First-principles data

Q: What does HSE06 hybrid DFT give for ordered Cd$_{0.375}$Zn$_{0.625}$S$_{0.625}$Se$_{0.375}$ (space group No. 1)?
A: The calculated max. energy gap near E$_F$ is 2.218 eV and the calculated electronic gap between occupied and empty levels is 2.218 eV.

Q: What does DFT (PBEsol) give for WIrO$_4$(010) surface (space group No. 65) (13.4 Å thick film)?
A: The surface energy γ is 1.04 J m⁻².

Task: estimate the DFT-LDA result for a neutral V$_\text{N}$ center (site 1 of 3) in YScN$_2$ (space group No. 5) (36-atom host supercell, chemical potentials taken from the elemental phases) (remark: doubtful: it includes the strain energy of another functional's geometry).
Answer: formation energy E$_f$ 3.79 eV

Q: What does DFT (PBEsol) give for a neutral V$_\text{S}$ center (site 2 of 5) in CdZn$_5$S$_5$Se (space group No. 8) (36-atom host supercell, chemical potentials taken from the elemental phases)?
A: The formation energy E$_f$ is 3.53 eV.

Q: What does DFT (PBEsol) give for WIr(110) surface (space group No. 123) (9.7 Å thick film)?
A: The electronic density of states near the Fermi level (within about 0.2 eV) is 0.839 states/eV per atom.

Task: estimate the rVV10 result for a sheet of NbW$_4$S$_8$Se$_2$ (space group No. 8) (2L).
Answer: cleavage energy 0.50 J m⁻²

Task: estimate the r2SCAN+rVV10 result for MoPd$_2$(0001) surface (space group No. 166) (20.2 Å thick film).
Answer: electronic density of states near the Fermi level (within about 0.2 eV) 0.996 states/eV per atom

Task: estimate the DFT-LDA result for an As$_\text{P}$ center in U$_2$PN$_2$ (space group No. 164) (1/6 substitution).
Answer: electronic density of states near the Fermi level (within about 0.4 eV) 1.849 states/eV per atom, spin polarization near the Fermi level 22.21 %, net magnetic moment of the simulation cell (spin only) 6.957 μB and largest atomic spin magnetic moment 0.453 μB

Task: estimate the r2SCAN meta-GGA result for a Pb$_\text{Al}$ center (site 4 of 4) in ScHf$_2$Al$_9$ (space group No. 123) (1/36 substitution).
Answer: ΔE$_{sub}$ 1.73 eV

Task: estimate the DFT (PBEsol) result for the (110) surface of TiRh8 (space group I4/mmm) (22.8 Å film).
Answer: surface energy γ 2.63 J m⁻²

Task: estimate the DFT (PBEsol) result for the (001) surface of YAsTe (space group Pnma) (4.0 Å film).
Answer: electron work function 5.13 eV

Task: estimate the DFT (PBEsol) result for Sn$_2$AsTe (space group No. 160).
Answer: bulk elastic modulus 46 GPa

Task: estimate the DFT (PBEsol) result for a neutral V$_\text{Si}$ center (site 1 of 6) in ordered Sn$_{0.0625}$Ge$_{0.5625}$Si$_{0.375}$ (space group No. 160) (48-atom host supercell, chemical potentials taken from the elemental phases) (remark: doubtful).
Answer: formation energy E$_f$ 2.32 eV

Q: What does PBEsol+DMFT give for IrCoRhAl$_4$ (space group No. 38)?
A: The highest long-lived on-site d-electron moment in the paramagnetic (PM) phase is 0.135 μB, the maximum short-time (τ = 0) d-shell moment is 1.361 μB and the m*/m$_{band}$ is 1.168.

Task: estimate the r2SCAN+rVV10 result for a neutral V vacancy in ScV4Al8 (space group I4/mmm) (26-atom cell, from the pure elements).
Answer: formation energy E$_f$ 2.12 eV

Q: What does r2SCAN meta-GGA give for a neutral V$_\text{C}$ center in Ta$_5$CN$_4$ (space group No. 187) (40-atom host supercell, chemical potentials taken from the elemental phases)?
A: The formation energy E$_f$ is 2.25 eV.

Task: estimate the HSE06 hybrid DFT result for the (100) surface of GaAl2P2Sb (space group I-4m2) (8.0 Å film).
Answer: ionisation energy 5.26 eV

Q: What does DFT (PBEsol) give for TaPt$_8$(110) surface (space group No. 139) (11.8 Å thick film)?
A: The surface energy γ is 2.06 J m⁻².

Q: What does HSEsol give for Hf$_{10}$In$_3$Sb$_3$ (space group No. 189)?
A: The electronic density of states near the Fermi level (within about 0.4 eV) is 0.460 states/eV per atom.

Task: estimate the r2SCAN meta-GGA result for a neutral Va$_\text{V}$ center (next to 8 V) in D03 V$_3$Al (32 atoms/cell).
Answer: average outward breathing displacement of the defect's nearest neighbours -0.156 angstrom and maximum displacement of a host atom from its unrelaxed position 0.156 angstrom

Task: estimate the r2SCAN+SOC result for CaMgBi (space group No. 139) (remark: doubtful: it includes the strain energy of another functional's geometry).
Answer: ΔH$_f$ -0.70 eV/atom

Q: What does HSEsol give for PuOBr (space group No. 129)?
A: The magnetic moment is 1.67 μ_B/atom.

Q: What does HSE06 hybrid DFT give for Sr$_5$CaSe$_6$ (space group No. 189)?
A: The E$_{mix}$ (ref. CaSe and SrSe, both P63/mmc) is 6.164 meV atom⁻¹.

Experiment gives AgTaS3 (Cmcm) a volume of 18.39 Å³/atom (diffraction).
Q: What does PET-OMAD-S (machine-learned potential) give for AgTaS3 (space group Cmcm)?
A: The mean atomic volume is 17.9 Å³ per atom.

Q: What does r2SCAN meta-GGA give for V8CdIr7 (space group C2/m) (far pair) (remark: doubtful: the cell, or its vacuum, may be too small for this result)?
A: The pair association energy (negative favors association) is 0.350 eV.

Task: estimate the HSE06 hybrid DFT result for Ca substituting for Ti in Ti2AlC MAX phase (space group P63/mmc) (1 in 16).
Answer: electronic density of states near the Fermi level (within about 0.4 eV) 0.310 states/eV per atom

Task: estimate the HSE06 hybrid DFT result for a neutral O$_\text{i}$ center in Sc$_{12}$TiIn$_3$ (space group No. 123) (32 atoms/cell).
Answer: electronic density of states near the Fermi level (within about 0.4 eV) 0.996 states/eV per atom

Q: What does MACE-MPA-0 (machine-learned potential) give for a neutral V$_\text{Si}$ center (next to 4 Ge) in Sn$_2$Si$_4$CGe$_5$ (space group No. 146) (24-atom host supercell, chemical potentials taken from the elemental phases)?
A: The formation energy E$_f$ is 0.99 eV.

Task: estimate the r2SCAN+rVV10 result for a Cr$_\text{Ti}$ center in beta-Al$_2$TiO$_5$ (space group No. 63) (1/6 substitution).
Answer: ΔE$_{sub}$ 3.81 eV

Task: estimate the DFT (PBEsol) result for a neutral Ag$_\text{Y}$ center in Y$_2$AgGe$_2$ (space group No. 127) (30 atoms/cell).
Answer: electronic density of states near the Fermi level (within about 0.4 eV) 0.448 states/eV per atom

Task: estimate the r2SCAN+D3(BJ) result for a sheet of MnS2O6F2 (space group P-3) (1 layer).
Answer: avg. NN distance r$_{NN}$ 1.531 angstrom, vertical distance between the top and bottom atoms 6.321 angstrom and lattice parameter a 5.094 angstrom

Q: What does PET-MAD-S 1.6 (machine-learned potential) give for Ca$_2$Sc$_3$Se$_6$ (space group No. 12)?
A: The bulk elastic modulus is 51 GPa.